Simulation summary

Compound	Space group	System	Functional	Remark	Result	experimental value
RuO4	C2/c	-	vdW-DF-C09	-	mean electron effective mass 2.44 m_e	-
zirconium silicide ZrSi	P6$_{3}$/mmc	(0001) plane strained biaxially by +1.6%	PBEsol	doubtful: the k-mesh, or the interpolation on it, may be too coarse	density of states within about 0.2 eV of the Fermi level 0.349 states/eV per atom; mean Fermi velocity 4.125 10⁵ m/s	-
CuPt-ordered In$_{0.5}$Ga$_{0.5}$As	R3m	(0001) plane strained biaxially by +1.2%	PET-OMat-S (machine-learned potential)	without LO-TO splitting	highest zone-center phonon frequency 230 cm-1	-
ordered MgSn$_{0.5}$Ge$_{0.5}$N$_{2}$	Pc	(001) plane strained biaxially by +1%	PBE	-	theoretical band gap 1.9 eV	-
ZrSiC$_{2}$	R3m	-	PBEsol	-	mean electron effective mass 0.49 m_e	-
hafnium tantalum tungsten carbide HfTa$_{2}$W$_{2}$C$_{5}$	Imm2	-	TPSS	-	theoretical band gap 0.0 eV	-
ordered Hf$_{0.75}$Zr$_{0.25}$O$_{2}$	Amm2	(010) plane strained biaxially by +0.75%	PET-OMAD-S (machine-learned potential)	-	energy relative to the unstrained cell 1.107 meV/atom; mean in-plane stress, positive in tension 2.106 GPa	-
Sn5S2Se3	R-3m	-	r2SCAN+rVV10	doubtful: it includes the strain energy of another functional's geometry	formation energy -0.5 eV/atom	-
TiWS$_{2}$Se$_{2}$	P$\bar{6}$m2	-	PBE+D3(BJ)	-	formation energy -0.9 eV/atom	-
ordered CdSe$_{0.5}$Te$_{0.5}$	P$\bar{4}$m2	(001) plane strained biaxially by -1.6%	PET-OMAD-S+D3(BJ) (machine-learned potential)	-	energy relative to the unstrained cell 2.067 meV/atom; mean in-plane stress, positive in tension -0.682 GPa	-
hafnium titanium vanadium nitride HfTi$_{2}$V$_{2}$N$_{5}$	R3m	-	PBE	-	volume 10 Å³/atom	-
4H-SiC	-	-	PBEsol	-	theoretical smallest direct gap 3.234 eV	SiC (3C, F-43m): smallest direct gap = 5.8 eV (X5v-X1c critical point transition, assigned with band calculation, reflectivity)
ordered Mg$_{0.5}$Zn$_{2.5}$As$_{2}$	P$\bar{4}$2m	-	PBE	-	volume 22 Å³/atom	-
6H-CdI$_{2}$	P$\bar{3}$m1	(0001) plane strained biaxially by -1.5%	PBE+D3(BJ)	-	lattice constant a 4.177 Å; lattice constant c 20.73 Å; density 5.822 g/cm³; mean distance to the nearest neighbour 2.985 Å; shortest distance from Cd to its first shell of neighbours 2.984 Å; longest distance from Cd to its first shell of neighbours 2.985 Å	unstrained CdI2 (P-3m1 polytype with c = 20.52 A): a = 4.24, c = 20.52 Å; unstrained CdI2 (α (C6), P-3m1): density = 5.67 g/cm³
iridium oxide Ir$_{3}$O$_{8}$	Cmmm	-	LDA	-	formation energy -0.9 eV/atom	-
ZnGeN$_{2}$	R3m	-	PBE	-	lowest optical phonon at the zone centre (negative if imaginary) 113.3 cm⁻¹	-
GaBPSb	R3m	-	r2SCAN	-	theoretical band gap 0.0 eV	-
PbSnSSe	P4/mmm	under uniaxial strain of +2% in the [110] direction, other dimensions fixed	LDA	-	mean distance to the nearest neighbour 2.939 Å; shortest distance from Pb to its first shell of neighbours 2.939 Å; longest distance from Pb to its first shell of neighbours 2.998 Å	-
ordered Sn$_{0.75}$Ge$_{0.25}$S$_{0.5}$Se$_{1.5}$	P$\bar{3}$m1	-	PET-OMAD-S+D3(BJ) (machine-learned potential)	-	volume 22 Å³/atom	-
lead zirconium tin oxide Pb$_{3}$ZrSn$_{2}$O$_{9}$	Cm	-	PBE	doubtful	hole mass (harmonic mean over directions) 1.025 m_e	-
sillimanite (Al$_{2}$SiO$_{5}$)	-	(100) plane strained biaxially by +0.8%	PBEsol	-	hole mass (harmonic mean over directions) 2.439 m_e; energy relative to the unstrained cell 1.197 meV/atom; mean in-plane stress, positive in tension 2.431 GPa	-
potassium magnesium antimonide KMgSb	P4/nmm	-	LDA	-	volume 30 Å³/atom	volume = 31.65 Å³/atom (diffraction)
Ag$_{4}$BN$_{2}$Cl	P4/mmm	-	PBEsol	-	volume 15 Å³/atom	-
yttrium ruthenium boride YRuB	P$\bar{6}$2m	-	PBEsol	doubtful	density of states within about 0.2 eV of the Fermi level 0.729 states/eV per atom	-